DFT-r2SCAN gives Pd3Ca2 [Cmce, #64] an average volume per atom of 21 Å³ per atom.

DFT-r2SCAN predicts that V substituting for Ag in AgAlO2 [P63/mmc] (1 in 8) has a theoretical largest gap near E_F of 0.319 eV. In the lab, undoped AgAlO2 (Pna21) shows a band gap of 2.83 eV.